Computed values

formula & symmetry & system & method & remark & result & measured \\
\hline
ordered Hf$_{0.25}$Zr$_{0.75}$O$_2$ & Cmmm & - & MACE-MPA-0+D3(BJ) (machine-learned potential) & - & relative energy E$_{rel}$ (reference: Immm ordering) -0.067 meV atom⁻¹ & - \\
ordered W$_{0.5}$Mo$_{0.5}$ & Cmme & -2% isotropic strain within the (010) plane & WC & - & density of electronic states g(E) within roughly 0.2 eV on either side of the Fermi level 0.559 states/eV per atom; Fermi-surface average of v$_F$ 7.194 10⁵ m/s & - \\
Mn1 Te2 Zn1 & P$\bar{4}$m2 & - & WC & - & largest atomic spin magnetic moment 4.387 Bohr magnetons & - \\
ordered In$_{0.25}$Ga$_{0.25}$Sc$_{0.5}$N & R3m & -3% isotropic strain within the (0001) plane & DFT (PBE) & - & conduction-band effective mass 0.23 m0 & - \\
MoSe2 & - & sheet & DFT (PBE) & - & lowest zone-center optical phonon frequency (negative if imaginary) 162.1 cm⁻¹ & - \\
monoclinic ZrO2 & P21/c & -1.5% biaxial strain in the (010) plane & PET-OMat-S (machine-learned potential) & - & total energy per atom referenced to zero strain 3.747 meV atom⁻¹; half-trace of the in-plane stress tensor (compression negative) -3.072 GPa & - \\
Cs2IBr & Fm-3m & - & SevenNet-l3i5 (machine-learned potential) & - & polycrystalline longitudinal elastic wave velocity v$_l$ 1.866 km/s; transverse wave speed c$_T$ in a polycrystalline solid 0.881 km/s; Debye temperature (elastic) 82.07 K & - \\
C1 O1 Ti1 W1 & R3m & - & DFT (PBEsol) & - & density of electronic states g(E) within roughly 0.2 eV on either side of the Fermi level 0.245 states/eV per atom; Fermi-surface average of v$_F$ 6.133 10⁵ m/s & - \\
NbBr4 & C2/m & - & DFT-LDA & - & atomic volume 26 Å³/atom & volume = 28.93 Å³/atom (298 K, diffraction) \\
Mn1 O6 Ru1 Y2 & Fm$\bar{3}$m & - & DFT-LDA & - & ΔH$_f$ -2.4 eV per atom & - \\
Br3 Cd1 Rb1 & P6$_3$/mmc & - & WC & - & calculated smallest valence-to-conduction band gap at the same k-point 2.684 eV & - \\
hexagonal-diamond Ge & - & at 3 GPa & HSE06 hybrid DFT & - & calculated band gap 0.4 eV & - \\
ordered CdS$_{0.75}$Te$_{0.25}$ & R$\bar{3}$m & - & r2SCAN meta-GGA & doubtful & atomic volume 22 Å³/atom & - \\
spinel CuGa$_2$O$_4$ & - & - & DFT (PBEsol) & - & density of electronic states g(E) within roughly 0.4 eV on either side of the Fermi level 0.486 states/eV per atom; spin polarization near the Fermi level -70.14 %; G$_H$ 45.92 GPa; VRH Young's modulus 127.2 GPa; elastic constant C$_{11}$ 214.7 GPa; elastic constant C$_{12}$ 168.1 GPa & - \\
Ge5 Si1 & P$\bar{3}$m1 & -3% isotropic strain within the (0001) plane & GFN1-xTB (tight binding) & - & atomic volume 23 Å³/atom & - \\
ordered AlP$_{0.25}$As$_{0.75}$ & Amm2 & - & DFT (PBE) & - & relative energy E$_{rel}$ (reference: I$\bar{4}$2m ordering) 2.880 meV atom⁻¹ & - \\
Cd1 S1 & P6$_3$/mmc & - & PBEsol+D3 & - & calculated band gap 0.8 eV & Cd1 S1 (P63mc): band gap = 2.4 eV (295 K) \\
O6 Pb2 Sn1 Ti1 & P4mm & - & DFT (PBEsol) & - & ΔH$_f$ -2.0 eV per atom & - \\
Ge1 I4 Zn1 & - & two-dimensional structure & PET-OMat-S (machine-learned potential) & - & ΔH$_f$ -0.5 eV per atom & - \\
ordered Mg$_{0.1}$Cd$_{0.1}$Zn$_{0.8}$O & P3m1 & - & DFT (PBEsol) & - & ΔH$_f$ -1.5 eV per atom & - \\
Ta3Ge4Si2 & C222 & +2% uniaxial strain along [001], other dimensions held & DFT (PBE) & - & density of electronic states g(E) within roughly 0.2 eV on either side of the Fermi level 0.391 states/eV per atom & - \\
Ge2 Nb3 Si2 Zr1 & Pmm2 & - & optB88-vdW & - & calculated band gap 0.0 eV & - \\
As1 Br3 Ca3 & Pm$\bar{3}$m & with the lattice vectors of Ca$_3$AsCl$_3$ & DFT (PBEsol) & - & G$_H$ 29.26 GPa; VRH Young's modulus 74.43 GPa; elastic constant C$_{11}$ 132.0 GPa; elastic constant C$_{12}$ 15.59 GPa; elastic constant C$_{44}$ 17.76 GPa & - \\
ordered In$_{0.5}$Ga$_{0.5}$Sb & Cm & - & DFT (PBE) & doubtful: it includes the strain energy of another functional's geometry & ΔH$_f$ -0.1 eV per atom & - \\